Simulation summary

## orthorhombic O (#63)
LDA results
volume: 10.3 Å³ per atom

## orthorhombic PbMgO2 (lead magnesium oxide) (#62), under 8 GPa
vdW-DF results
remark: doubtful: it relaxed to a cell whose proportions differ from the given one's by over 8%
volume: 13.8 Å³ per atom

## B3 ZnO, (110) plane strained biaxially by -0.8%
MACE-MPA-0 (machine-learned potential) results
volume: 12.3 Å³ per atom
experimental value: unstrained ZnO (P63mc): volume 11.90 Å³/atom (293 K, diffraction)

## Cu3Zn (P4/mmm)
PET-OMAD-S (machine-learned potential) results
volume: 11.8 Å³ per atom

## tetragonal HfZrZnIn intermetallic (#139), under 5 GPa
rMS-RPBEl results
volume: 18.9 Å³ per atom

## tetragonal HgAg2GeS4 (#82)
PBEsol results
volume: 22.5 Å³ per atom

## trigonal HgSbP (#156)
rVV10 results
volume: 29.2 Å³ per atom

## γ-InSe (#160), (0001) plane strained biaxially by -3%
r2SCAN+D3(BJ) results
volume: 28.4 Å³ per atom

## tetragonal Ca2AsCl (#123)
MS0 results
volume: 26.1 Å³ per atom

## monoclinic SnLi2GeSe3S (#8)
SevenNet-l3i5 (machine-learned potential) results
volume: 25.1 Å³ per atom

## rhombohedral Ca2Pd3Au intermetallic (#166)
r2SCAN results
volume: 19.4 Å³ per atom

## orthorhombic Ba (#63)
HSE06 results
volume: 67.7 Å³ per atom
experimental value: Ba (Im-3m): volume 62.50 Å³/atom (5 K, diffraction)